Computed values

DFT (r2SCAN) predicts that the (0001) surface of Bi2O3 (space group R-3c) (4.6 Å film) (remark: doubtful: it includes the strain energy of another functional's geometry) has a specific surface energy of 0.57 J m⁻².
HSE06@PBE gives a SnGeO4(001) slab (space group No. 88) (film 8.2 angstroms in thickness) an E_vac − E_VBM of 9.24 eV.
DFT-PBE gives Hf_Nb (site 1 of 2) in NbTaN2 (space group No. 8) (1/6 substitution) a lattice constant a of 7.734 Å, a b lattice parameter of 2.966 Å, a c of 7.738 Å, an average distance from the dopant site to its 6 nearest neighbors of 2.264 Å and a lattice volume change on a per-atom basis of 0.709 %.
PBE+D3(BJ) gives GaTlGe2Te2 (space group No. 160) a lattice constant a of 4.164 Å, a c of 35.39 Å, a density ρ of 6.323 g/cm^3, an average distance from each atom to its closest neighbor of 2.614 Å and a mean layer spacing of 11.79 Å.
vdW-DF2 predicts that MoWO5 (space group No. 38) has a computed bandgap energy of 0.00 eV.
DFT-PBEsol gives Cu3Pt2 (space group No. 166) a DOS near E_F (about ±0.2 eV) of 0.457 states/eV per atom.
DFT (LDA) predicts that CrSi (chromium monosilicide) (space group No. 194) has a DOS near E_F (about ±0.2 eV) of 1.012 states/eV per atom, an average electron speed at the Fermi level of 1.866 10⁵ m/s, a spin polarisation in the vicinity of the Fermi level of 26.03 % and a maximum site-projected spin moment of 1.673 Bohr magnetons.
DFT-PBEsol predicts that Li_i^{0} in AlIn4AsP4 (space group No. 8) (30-atom supercell, referenced to the pure elements) has a ΔE_f of 0.03 eV.
DFT-PBEsol gives a neutral Y vacancy in YSc2InN4 (space group I-4m2) (32-atom cell, from the pure elements) a ΔE_f of 9.00 eV.
rev-vdW-DF2 gives a sheet of NbWMo2S8 (space group Cm) (2 layers) a DOS near E_F (about ±0.2 eV) of 0.305 states/eV per atom.
DFT-PBE predicts that an E-phase NiTiSi(010) slab (film 7.3 angstroms in thickness) (remark: doubtful: it includes the strain energy of another functional's geometry) has a specific surface energy of 2.68 J m⁻².
DFT-PBE gives the (010) surface of TaW (space group Cmmm) (13.8 Å film) a DOS near E_F (about ±0.2 eV) of 0.866 states/eV per atom.
DFT-PBEsol predicts that Ta_Nb^{0} in NbTaLi2O6 (space group No. 146) (supercell size: 40 atoms) has a computed maximum gap around the Fermi energy of 3.430 eV and a computed HOMO-LUMO energy gap ΔE_HL of 3.430 eV.
DFT-PBEsol predicts that the (0001) surface of trigonal Te (space group P3121) (5.9 Å film) has an E_vac − E_VBM of 5.70 eV. As measured, Te (P3121) has an ionisation energy of 4.9 eV (photoemission threshold).
DFT-PBE predicts that CdSnO3 (cadmium metastannate) (space group No. 12) has a computed smallest valence-to-conduction band gap at the same k-point of 0.719 eV. As measured, CdSnO3 (Pnma) has a band gap of 3.0 eV (powder).
WC predicts that the (001) face of MgO (magnesium oxide) (film 10.5 angstroms in thickness) has a computed smallest valence-to-conduction band gap at the same k-point of 3.840 eV. Experimentally, bulk MgO (Fm-3m) has a band gap of 7.8 eV (direct).
DFT (r2SCAN) predicts that the (110) face of FeB (iron monoboride) (space group No. 141) (film 5.1 angstroms in thickness) has a DOS near E_F (about ±0.2 eV) of 0.536 states/eV per atom, a spin polarisation in the vicinity of the Fermi level of -31.16 % and a maximum site-projected spin moment of 2.217 Bohr magnetons.
DFT (LDA) predicts that C_i^{0} in MoNb2N3 (space group No. 63) (36-atom supercell, referenced to the pure elements) has a ΔE_f of 4.60 eV.
DFT-PBEsol gives the (010) surface of WRuO4 (space group Cmmm) (13.7 Å film) a DOS near E_F (about ±0.2 eV) of 0.436 states/eV per atom.
DFT (LDA) gives a TiWO4(100) slab (space group No. 119) (film 3.9 angstroms in thickness) a workfunction of 4.29 eV.
rev-vdW-DF2 predicts that As_S (site 4 of 4) in MoSSe (space group No. 8) (1/8 substitution) (remark: doubtful: it includes the strain energy of another functional's geometry) has a ΔE_sub of 2.00 eV.
HSEsol predicts that a ZnMgSSe(11-20) slab (space group No. 156) (film 4.1 angstroms in thickness) has a computed bandgap energy of 4.07 eV.
revTPSS predicts that Se_Te in ReMoS3Te (space group No. 156) (1/4 substitution) has a DOS near E_F (about ±0.4 eV) of 0.245 states/eV per atom.
DFT-PBE predicts that the (010) surface of Zr2CoP (space group P21/m) (5.5 Å film) has a DOS near E_F (about ±0.2 eV) of 1.025 states/eV per atom.
DFT-PBE predicts that Si3CGe2 (space group No. 119) (remark: doubtful: it includes the strain energy of another functional's geometry) has a formation energy per atom of 0.39 eV atom⁻¹.
DFT-PBE gives VTiO4 (space group No. 63) a formation energy per atom of -2.62 eV atom⁻¹.
PBE+D3(BJ) gives alpha-titanium trichloride a DOS near E_F (about ±0.2 eV) of 0.666 states/eV per atom, a spin polarisation in the vicinity of the Fermi level of 99.98 % and a maximum site-projected spin moment of 0.757 Bohr magnetons.
DFT (r2SCAN) predicts that a neutral Ti vacancy in cubic SrTiO3 (space group Pm-3m) (35-atom cell) has a computed maximum gap around the Fermi energy of 2.610 eV and a computed HOMO-LUMO energy gap ΔE_HL of 0.000 eV. As measured, undoped SrTiO3 (Pm-3m) has a band gap of 3.2 eV (bulk).
DFT (r2SCAN) predicts that Se_S^{0} (site 1 of 3) in Mg2SSe (space group No. 8) (supercell size: 36 atoms) has a mean radial shift ⟨Δr⟩ of the defect's first neighbours (negative if inward) of 0.090 Å and a maximum host-atom displacement Δr_max of 0.106 Å.
rev-vdW-DF2 gives a sheet of H2NiO2 (space group P-3m1) (1 layer) an electron affinity χ of 1.88 eV.
RPBE gives Ni2GeSi (space group No. 25) (remark: doubtful: it includes the strain energy of another functional's geometry) a formation energy per atom of -0.27 eV atom⁻¹.
MS2 predicts that a LaSbTe(100) slab (space group No. 129) (film 10.9 angstroms in thickness) (remark: doubtful) has a DOS near E_F (about ±0.2 eV) of 0.421 states/eV per atom.